Calculated properties

According to HSE06, Al4GaP2As3 (I-4m2) (+1.5% uniaxial strain along [110]) has a theoretical smallest direct gap of 2.186 eV.

According to SevenNet-l3i5 (machine-learned potential), Cd5PbSe6 (C2/m) (on the lattice of PbSn5Se6) (remark: doubtful: a control may not isolate what it is meant to, or may not be quite as described; without LO-TO splitting) has a top optical phonon of 159 cm⁻¹.

At the PBEsol level, Cs3FI2 (P-3m1) shows an energy of formation of -1.97 eV per atom.

According to HSE06, anti-ReO3 cuprous nitride (+2.4% biaxial strain in the (110) plane) (remark: without LO-TO splitting) has a top optical phonon of 673 cm⁻¹. As measured, Cu3N (cubic anti-ReO3, Pm-3m) has a highest zone-centre phonon of 629.1 cm⁻¹ (film, FTIR reflectivity and transmissivity).

According to r²SCAN, In4SSe (C2/m) (-1% biaxial strain in the (001) plane) has a density of states within about 0.2 eV of the Fermi level of 0.279 states/eV per atom, an energy relative to the unstrained cell of 0.649 meV/atom and a mean in-plane stress, positive in tension of -0.374 GPa.

At the PBEsol level, GeSi7 (P-4m2) shows a volume of 20.3 Å³ per atom.

At the PET-OMat-S (machine-learned potential) level, strontium thioaluminate (I422) (+1.6% biaxial strain in the (110) plane, other dimensions held) shows an energy relative to the unstrained cell of 3.694 meV/atom and a mean in-plane stress, positive in tension of 1.465 GPa.

At the HSE06 level, ScGaAl2N4 (Cmmm) (+1.5% uniaxial strain along [100], other dimensions held) shows a mean distance to the nearest neighbour of 2.086 Å, a shortest distance from Al to its first shell of neighbours of 2.099 Å and a longest distance from Al to its first shell of neighbours of 2.124 Å.

According to PBEsol, Sn4Co2Fe (I4/mmm) has a density of 9.114 g/cm³, a mean distance to the nearest neighbour of 2.677 Å, a lattice constant a of 6.163 Å, a lattice constant c of 6.222 Å and a mean distance from the Sn site to its 6 nearest neighbours of 2.677 Å.

According to PET-OMat-S+D3(BJ) (machine-learned potential), 1T-hafnium(IV) selenide (P-3m1) (+1% uniaxial strain along [0001]) has a volume of 24.5 Å³ per atom.

At the PBEsol level, calcium metavanadate (C2/m) (-1.5% biaxial strain in the (001) plane) shows a lowest optical phonon at the zone centre (negative if imaginary) of 99.35 cm⁻¹, a mean electronic relative permittivity of 3.891 and a long-wavelength refractive index (mean over directions) of 1.972.

At the r²SCAN level, hafnium germanate (I-4m2) shows a hole mass (harmonic mean over directions) of 3.525 m_e.